LaIr2 (Fd-3m): theory against experiment

Band gap. In the lab it is 0 eV (a metal, no gap). Calculations give 0.00 eV with r²SCAN+rVV10, 0.00 eV with LDA, 0.00 eV with vdW-DF2, 0.00 eV with PBEsol, 0.00 eV with WC, 0.00 eV with HSE06, 0.00 eV with revTPSS, 0.00 eV with r²SCAN+SOC, 0.00 eV with optB86b-vdW, 0.00 eV with PBE, 0.00 eV with r2SCAN, 0.00 eV with TPSS, 0.00 eV with mBEEF and 0.00 eV with AM05+U.

Superconducting temperature. Measurements give 0.48 K and 0.5 K (Laves). Calculations give 0 K with anisotropic Eliashberg theory in PBEsol, 0 K with isotropic Eliashberg theory in PBEsol, 0.69 K with PBEsol+SOC, by Allen and Dynes formula, 0.68 K with PBEsol+SOC, by McMillan's formula, 0 K with r2SCAN and 0.61 K with PBEsol+SOC.

Volume. Measurements give 18.92 Å³/atom (diffraction). Calculations give 19.54 Å³/atom with BEEF-vdW, 19.75 Å³/atom with LAK, 18.37 Å³/atom with HSEsol, 18.52 Å³/atom with MS2, 18.22 Å³/atom with LDA, 19.55 Å³/atom with revPBE, 19.31 Å³/atom with PET-OMat (a learned potential that was trained on PBE), at its own relaxed structure and not DFT's, 18.79 Å³/atom with HSE06, 19.31 Å³/atom with PBE, 19.41 Å³/atom with MACE-MPA-0 (machine-learned potential), 18.56 Å³/atom with vdW-DF-C09, 19.04 Å³/atom with r2SCAN, 18.82 Å³/atom with PBE0 and 18.57 Å³/atom with PBEsol.

Lattice constant a. In the lab it is 7.688 Å (C15 Cu2Mg type), 7.694 Å (single crystal, single-crystal X-ray diffraction) and 7.686 Å (C15 Cu2Mg type). Calculations give 7.771 Å with revPBE, 7.683 Å with r²SCANh, 7.644 Å with revTPSS, 7.672 Å with PBE0, 7.745 Å with optB88-vdW, 7.738 Å with PBE, 7.661 Å with PBE+D3, 7.638 Å with PBEsol, 7.59 Å with LDA, 7.695 Å with rev-vdW-DF2, 7.666 Å with HSE06, 7.561 Å with HSE06+D3, 7.653 Å with vdW-DF-cx and 7.702 Å with r2SCAN.